DFT results

La8CoTe7 (Fm-3m) by r2SCAN+rVV10 => formation energy -1.60 eV atom⁻¹
NaBiS2 (C2/m) by r2SCAN+rVV10 => calculated minimum direct band gap 1.26 eV; vs experimental value: NaBiS2 (alloy, Fm-3m): band gap 1.4 eV (nanostructure, optical absorption)